Formula; Symmetry; Functional; Result; observed
Pt5InSn; P4/mmm; DFT (r2SCAN); enthalpy of formation -0.41 eV per atom; -
Hf3Zr3NbN8; R-3m; DFT (r2SCAN); "average Bader volume of Hf 10.8 Å^3; average Bader volume of Zr 11.5 Å^3; average Bader volume of Nb 10.2 Å^3; average Bader volume of N 13.3 Å^3"; -
C6H4CuN2O10; C2/c; r2SCAN+U+rVV10; V/N 9.6 Å3/atom; volume = 10.21 Å³/atom (293 K, diffraction)
Ti3Ni2Pd; P4/mmm; DFT (r2SCAN); "reflectance at a wavelength of 450 nm 46 %; reflectance at a wavelength of 550 nm 42 %; reflectance at a wavelength of 633 nm 44 %; reflectance at a wavelength of 650 nm 46 %"; -
Sc7Ga2Te2; Imm2; DFT (r2SCAN); max. atomic-sphere spin moment ms 0.33 Bohr magnetons; -
CaSbO2Br; P21/m; DFT (r2SCAN); "calcium electric field gradient (Vzz) -2.52 ×10²¹ V/m²; asymmetry parameter of the electric field gradient at Ca 0.22; size of the Ca NMR quadrupolar coupling CQ 2.48 MHz; maximum calcium nuclear quadrupole resonance (NQR) frequency 0.530 MHz; antimony electric field gradient (Vzz) -35.2 ×10²¹ V/m²; asymmetry parameter of the electric field gradient at Sb 0.50"; -
AgGa4Te7; Pmn21; r2SCAN+rVV10; "mh* along a 0.25 m_e; hole effective mass along the c axis 8.2 m_e; hole effective mass along the b axis 42 m_e"; -
nickelaustinite CaNi(AsO4)(OH); -; r2SCAN+U; "number of electrons in occupied 4p states per As atom 1.2; arsenic 4p band centre (filled states only, valence band top at zero) -5.67 eV; number of electrons in occupied 2p states per O atom 5.1; oxygen 2p band centre (filled states only, valence band top at zero) -3.48 eV"; -